First-principles data

Formula & Symmetry & Case & Theory & Remark & Result & lab value \\
\hline
Al2AsSb & P3m1 & (11-20) surface, 6.3 Å film & HSE12 & - & theoretical smallest direct gap 1.522 eV & - \\
Tl2PdCl3Br & Amm2 & Se substituting for Br, 1 in 4 & DFT-r2SCAN & - & net spin moment of the cell 1 μB; largest spin moment on one atom 0.393 μB & - \\
tetragonal CsFrKNbO$_4$ & I$\bar{4}$ & - & DFT-HSE06 & doubtful: the cell and its end members may not have kept one structure & energy of mixing from FrK2NbO4 and FrCs2NbO4 in the I-42m structure 0.813 meV/atom & - \\
monoclinic Cl$_4$GaOTa & C2 & sheet, thickness of 3 layers & r2SCAN+rVV10 & - & hole mass (harmonic mean over directions) 0.647 m_e & - \\
(1 1 0) orthorhombic MoSi$_2$Ta$_3$ surface & Fmm2 & film thickness 6.5 Å & DFT-PBEsol & - & density of states within about 0.2 eV of the Fermi level 0.651 states/eV per atom & - \\
AuNiPdTi & - & (100) film, with a thickness of about 8 Å & DFT-r2SCAN & doubtful: the cells may be in different spin or electronic states, so their differences needn't come from the stated change & work function 4.52 eV & - \\
(1 0 0) orthorhombic Ca$_2$MgNi$_2$ surface & Immm & film thickness 8.3 Å & r2SCAN+rVV10 & - & surface energy 1.09 J/m² & - \\
monoclinic GeS$_4$Se$_6$Sn$_4$ & Cm & - & r2SCAN+D3(BJ) & - & mean electron mass 0.42 electron masses & - \\
(0 1 0) monoclinic Ca$_5$Se$_6$Sr surface & C2/m & film thickness 18.9 Å & HISS & - & theoretical smallest direct gap 3.028 eV & - \\
PtAl3 & Cmcm & neutral Al vacancy (3-fold site), 32-atom cell, Al-rich & LAK & doubtful: it includes the strain energy of another functional's geometry & defect formation energy 1.09 eV & - \\
C15 NbCo2 & Fd-3m & Si substituting for Co, 1 in 16 & DFT-PBEsol & - & substitution energy -1.95 eV & - \\
(1 0 0) triclinic FInO$_3$Se surface & P$\bar{1}$ & film thickness 8.2 Å & DFT-r2SCAN & - & theoretical smallest direct gap 3.933 eV & - \\
Fe2P2O7 & C2/m & neutral O vacancy (site 1 of 3), 33-atom cell & DFT-PBEsol & - & net spin moment of the cell 24 μB; largest spin moment on one atom 3.532 μB & - \\
(1 0 0) tetragonal Ba$_4$BiOP surface & I4mm & film thickness 10.2 Å & DFT-r2SCAN & - & ionization potential 2.03 eV & - \\
CsK3Te2Cl8I4 & P-4m2 & - & RS-DDH & - & onset of strong absorption (10 per μm) 3.643 eV; reflectance at 589 nm 12.88 %; refractive index at 589 nm 2.120; extinction coefficient at 589 nm 0.000; refractive index at 193 nm 1.480; extinction coefficient at 193 nm 0.915 & - \\
Hf2B3 & Cmcm & Ga substituting for B (site 3 of 3), 1 in 30 & DFT-PBEsol & - & substitution energy 1.96 eV & - \\
Cd2HgSe3 & Cm & neutral Se interstitial, 30-atom cell & DFT-HSE06 & - & theoretical widest gap near the Fermi level 0.913 eV; theoretical gap between filled and empty levels 0.913 eV & - \\
(0 1 0) monoclinic NbO$_5$V surface & P2$_1$/m & film thickness 7.4 Å & r2SCAN+D3(BJ) & - & ionization potential 7.13 eV & - \\
(0 1 0) orthorhombic SiZnZr$_2$ surface & Amm2 & film thickness 3.8 Å & r2SCAN+D3(BJ) & - & work function 3.75 eV & - \\
(0 0 1) orthorhombic Nb surface & Cccm & film thickness 7.2 Å & DFT-r2SCAN & - & density of states within about 0.2 eV of the Fermi level 1.386 states/eV per atom & - \\
güggenite (Cu$_2$MgO$_3$) & - & - & DFT-r2SCAN & - & lattice constant a 4.021 Å; lattice constant b 9.350 Å; lattice constant c 3.179 Å; density 5.540 g/cm³; mean distance to the nearest neighbour 1.928 Å; mean distance from Cu to its 4 nearest neighbours 1.963 Å & a = 4, b = 9.35, c = 3.19 Å (diffraction, on the paper's own axes) \\
TiSn3S2Se6 & - & Te substituting for S (next to 2 Sn and 1 Ti) in a sheet, 12.5% Te & DFT-r2SCAN & - & ionization potential 6.20 eV & - \\
monoclinic Mo$_2$NbSe$_4$Te$_2$ & Cm & - & DFT-r2SCAN & - & density of states within about 0.2 eV of the Fermi level 0.500 states/eV per atom & - \\
trigonal BrS$_{11}$Ta$_6$ & P31m & closely spaced impurity pair & rVV10 & doubtful: the cells may differ in a second way, such as a distortion that only some of them made, so their differences needn't come from the stated change & interaction energy of the pair (negative for attraction) 0.176 eV & - \\